formula & space group & system & functional & remark & result & expt. \\
\hline
ilmenite-type CaSnO$_3$ & - & - & PW91 & - & calculated band gap 3.2 eV & band gap 4.4 eV (powder, optical absorption) \\
InAlN2 & Pmc21 & - & DFT (PBEsol) & - & calculated widest gap near the Fermi level 1.217 eV; calculated gap between filled and empty levels 1.217 eV & Al0.5In0.5N (alloy, wurtzite, P63mc): optical gap 2.56 eV (film, sputtered on sapphire, degenerate n-type 10^20-10^21 cm-3, Burstein-Moss shifted) \\
LiH2N & C2 & neutral H vacancy (site 2 of 2), 32-atom cell & PBE0@PBE & - & calculated gap between filled and empty levels 3.441 eV; net spin moment of the cell 1 μB; largest spin moment on one atom 0.293 μB & - \\
HfZr3 & P63/mmc & Na substituting for Zr, 16.7% Na & DFT (PBEsol) & - & density of states within about 0.4 eV of the Fermi level 1.117 states/eV per atom & - \\
SrCaTi$_2$O$_6$ & #225 & - & r2SCAN0 & - & calculated band gap 4.5 eV & - \\
BaSi$_2$(11$\bar{2}$0) surface & #191 & 16.4 Å film & DFT (PBEsol) & - & density of states within about 0.2 eV of the Fermi level 0.433 states/eV per atom & - \\
spinel CdCr$_2$S$_4$ & - & - & DFT (PBEsol) & - & largest spin moment on one atom 2.688 μB & ordered moment 3 μB (normal cubic spinel, single crystal, for Cr, 2 K, SQUID magnetometry) \\
Sn2SSe2Te & Pm & sheet, 1 layer & r2SCAN+D3(BJ) & - & calculated smallest direct gap 0.361 eV & - \\
K6Si2O7 & P21/c & neutral K vacancy (site 2 of 3), 30-atom cell, from the pure elements & DFT (PBEsol) & doubtful: it includes the strain energy of another functional's geometry & formation energy 3.5 eV & - \\
TaNbCN(11$\bar{2}$0) surface & #160 & 4.7 Å film & DFT (PBE) & doubtful: it includes the strain energy of another functional's geometry & surface energy 2.9 J/m² & - \\
MgSbSe3 & R-3 & - & PBE+D3 & doubtful: it includes the strain energy of another functional's geometry & formation energy -0.5 eV per atom & - \\
Ti$_4$Ni$_4$SiGe$_3$ & #6 & - & DFT-LDA & - & formation energy -0.8 eV per atom & - \\
TlInS$_2$-II(11$\bar{2}$0) surface & #166 & 7.7 Å film & HSE06@PBE & - & calculated smallest direct gap 1.671 eV & bulk TlInS2 (layered, C2/c): smallest direct gap 2.58 eV (10 K, absorption and reflection spectroscopy) \\
Ge$_3$Si$_7$ & #44 & - & GFN1-xTB (tight binding) & - & calculated widest gap near the Fermi level 0.331 eV; calculated gap between filled and empty levels 0.331 eV & Si0.70Ge0.30 (alloy, amorphous): optical gap 1.5 eV (film, hydrogenated (a-Si1-xGex:H)) \\
SnCSi6 & R3m & - & DFT (PBEsol) & doubtful: it includes the strain energy of another functional's geometry & formation energy 0.3 eV per atom & - \\
In & I4/mmm & - & DFT (PBEsol) & - & resistivity times mean free path, ρλ (along c) 7.182 10⁻¹⁶ Ω m² & - \\